Computed values

* orthorhombic Mn₃Cu₅ [Cmmm, orthorhombic]: DFT-r2SCAN magnetic moment 0.00 μB/atom
* orthorhombic LiRa₃Ti₅Ta₃O₂₁ [Cmc2₁, orthorhombic]: DFT-HSE06 calculated band gap 3.79 eV
* triclinic BiNiO(AsO₄) [P-1, triclinic]: DFT-r2SCAN atomic volume 13.0 Å³/atom [expt.: volume = 12.98 Å³/atom (diffraction)]
* monoclinic PbTaF₇ [P2₁/m, monoclinic]: PBE0 low-frequency dielectric constant 27.1
* Ru2SeS3 [R-3]: r²SCAN+rVV10 ρ 6.73 g/cc, energy relative to competing phases 45 meV/atom, cohesive energy per atom 4.87 eV per atom
* monoclinic ScSbS₃ [P2₁/m, monoclinic]: DFT-HSE06 calculated minimum direct band gap 1.81 eV, ρ 3.46 g/cc, energy relative to competing phases 42 meV/atom
* rhombohedral Mg₄Se₃S [R3m, rhombohedral]: DFT-r2SCAN r2SCAN Boltzmann-transport lattice thermal conductivity κ_l along the best-conducting direction at 300 K 18.98 W m-1 K-1
* double perovskite NaLa₂OsO₆: DFT-r2SCAN E_form -2.65 eV per atom
* rhombohedral FeRh₅Ga₄ [R-3m, rhombohedral]: DFT-r2SCAN site magnetic moment (max.) 3.39 μ_B, volume magnetization μ_0M 0.00 T, Fermi-level spin polarization magnitude 0.00 %, min(E_non-FM) − E_FM -6 meV per magnetic atom
* rhombohedral Li₂CoTi₃(PO₄)₆ [R3, rhombohedral]: r²SCAN+U atomic volume 12.2 Å³/atom
* CaAg4Al8 [I4/mmm]: r²SCAN, from the Fermi surface directionally averaged Drude plasma energy 4.60 eV
* chalcopyrite CuAlSe₂, (211) surface plane: DFT-r2SCAN surface energy σ 0.57 J m-2
* rhombohedral K₄CdAs₂ [R-3m, rhombohedral], (0001) surface plane: DFT-r2SCAN surface energy σ 0.17 J m-2
* trigonal Ti₆ON [P-31c, trigonal], (2-1-12) surface plane: DFT-r2SCAN surface energy σ 2.17 J m-2
* B2 RuGa: DFT-r2SCAN phonon contribution to the resistivity at T = 300 K along the best-conducting axis 10.50 μΩ·cm
* Cd4ZnTe5 [R3m]: Boltzmann equation in r²SCAN+rVV10 wave-like tunneling fraction of the lattice thermal conductivity at 300 K from the Boltzmann transport equation with r2SCAN 3.31 %, max-to-min anisotropy ratio of the phonon thermal conductivity at 300 K from r²SCAN BTE calculations 1.06, lattice thermal conductivity along the least conductive direction at 300 K (BTE, r2SCAN) 3.57 W m-1 K-1, ⟨Γ/ω⟩ (phonon BTE, r2SCAN, 300 K) 2.31 %, average κ_lat (r2SCAN+vdW, 300 K) 3.72 W m-1 K-1